Calculated properties

tetragonal Cd2SiGeN4 in I-4, tetragonal / DFT-PBEsol / isotropic aggregate V_P 6.608 km s⁻¹ / aggregate shear-wave velocity V_S 3.534 km s⁻¹ / Θ_D (elastic) 508.9 K
orthorhombic cadmium oxide (CdO) in Cmc2_1, orthorhombic / DFT-PBEsol / VRH shear modulus G 16.16 GPa / Hill-averaged Young's modulus 46.05 GPa / highest zone-center phonon frequency of the computed cell 463.3 cm-1 / polycrystalline Poisson's ratio ν (Hill average) 0.425 / isotropic aggregate V_P 4.351 km s⁻¹ / aggregate shear-wave velocity V_S 1.571 km s⁻¹
rhombohedral GePTe3 in R-3, rhombohedral, (0001) plane strained biaxially by -3% / rVV10 / lowest zone-center optical phonon frequency (negative if imaginary) 25.44 cm-1
hexagonal silver selenide (Ag5Se) in P-62m, hexagonal / DFT-HSE06 / density of electronic states g(E) within roughly 0.2 eV on either side of the Fermi level 0.162 states/eV per atom
cubic intermetallic LiTiRhPb in F-43m, cubic, at 10 GPa / r2SCAN+rVV10 / calculated bandgap energy 1.28 eV
tetragonal intermetallic Hf2Zr3Zn in P4/mmm, tetragonal / DFT-PBEsol / density of electronic states g(E) within roughly 0.2 eV on either side of the Fermi level 1.265 states/eV per atom / VRH shear modulus G 38.10 GPa / Hill-averaged Young's modulus 101.7 GPa / stiffness matrix element C11 152.5 GPa / stiffness matrix element C12 57.42 GPa / stiffness matrix element C13 95.34 GPa
monoclinic magnesium niobium oxide (Mg3Nb2O8) in C2/m, monoclinic, -1.5% uniaxial strain parallel to [001] / DFT-PBEsol / lowest zone-center optical phonon frequency (negative if imaginary) 119.0 cm-1
hexagonal ordered Ba0.5Sr0.5Cu2 in P6/mmm, hexagonal / SCAN (remark: doubtful: it includes the strain energy of another functional's geometry) / formation energy from the elements -0.03 eV/atom
B1 BaSe / PET-OMAD-S (machine-learned potential) / VRH shear modulus G 20.59 GPa / Hill-averaged Young's modulus 52.54 GPa / stiffness matrix element C11 89.51 GPa / stiffness matrix element C12 13.88 GPa / stiffness matrix element C44 13.37 GPa / polycrystalline Poisson's ratio ν (Hill average) 0.276
tetragonal intermetallic V2Pt3Zn in P4/mmm, tetragonal / DFT-PBEsol / basal-plane resistivity scaling figure of merit (ρ_0λ) 8.784 10⁻¹⁶ Ω m² / ρ_0 × λ (∥ c) 12.54 10⁻¹⁶ Ω m² / polycrystalline Poisson's ratio ν (Hill average) 0.284 / isotropic aggregate V_P 5.162 km s⁻¹ / aggregate shear-wave velocity V_S 2.833 km s⁻¹ / Θ_D (elastic) 391.4 K
hexagonal Sc4B2SbTe in P-6m2, hexagonal / SevenNet-0 (machine-learned potential) / formation energy from the elements -0.66 eV/atom
skippenite (Bi2Se2Te) in R-3m, +1.5% biaxial strain in the (0001) plane, other dimensions held / HSE06+D3(BJ) (remark: without LO-TO splitting) / top zone-centre optical mode 174 cm-1 [measured: unstrained Bi2Se2Te (rhombohedral tetradymite-type, R-3m): highest zone-centre phonon 159 cm⁻¹ (300 K, polarised micro-Raman)]
NaCaLaCl6 in P3 / DFT-PBEsol / volume per atom 22.9 Å^3/atom
orthorhombic HgCdMg2S2Se2 in Pmm2, orthorhombic, (010) plane strained biaxially by +3% / DFT-PBEsol / volume per atom 26.2 Å^3/atom
orthorhombic ZnMg2PbSeTe3 in Amm2, orthorhombic / DFT-PBEsol (remark: without LO-TO splitting) / top zone-centre optical mode 225 cm-1
trigonal intermetallic Ti2NbAl3 in P-3m1, trigonal / TPSS / density of electronic states g(E) within roughly 0.2 eV on either side of the Fermi level 0.647 states/eV per atom
RuPt2RhAl2 in P-4m2 / optB86b-vdW / density of electronic states g(E) within roughly 0.2 eV on either side of the Fermi level 1.112 states/eV per atom
tetragonal intermetallic TiZnBi in I4/mmm, tetragonal / DFT-PBEsol / lowest zone-center optical phonon frequency (negative if imaginary) 66.43 cm-1
orthorhombic hafnium chromium nitride (Hf2CrN) in Immm, orthorhombic, with the lattice vectors of Hf2TiN / MN15-L / density of electronic states g(E) within roughly 0.2 eV on either side of the Fermi level 0.596 states/eV per atom / average v_F 3.080 10⁵ m/s / spin polarization near E_F 33.78 % / highest spin moment of any atom 3.385 μB
orthorhombic hafnium selenide (Hf3Se) in Cmcm, orthorhombic / DFT-PBEsol / lowest zone-center optical phonon frequency (negative if imaginary) 70.78 cm-1
rhombohedral Bi2Se3 in R-3m, +1.2% uniaxial strain along [11-20] / HSE06+D3(BJ) / calculated bandgap energy 0.55 eV [measured: unstrained Bi2Se3 (tetradymite, R-3m): band gap 0.27 eV (298 K)]
CsCl-type FeSi, (110) plane strained biaxially by +1% / HSE12s / calculated bandgap energy 0.00 eV [measured: unstrained FeSi (P213): band gap 0.06 eV (electrical transport)]
orthorhombic intermetallic HfSn2 in Cmcm, orthorhombic, (001) plane strained biaxially by -1.5% / AM05 / density of electronic states g(E) within roughly 0.2 eV on either side of the Fermi level 0.366 states/eV per atom / energy difference ΔE with respect to the unstrained lattice 4.264 meV per atom / mean in-plane stress σ_∥ (positive = tensile) -2.105 GPa
orthorhombic tantalum oxide (Ta2O5) in Cmmm, orthorhombic, (010) plane strained biaxially by +2.4% / DFT-r2SCAN / maximum distance from Ta to its first-shell neighbors 2.170 Å / strain perpendicular to the (010) plane -1.373 %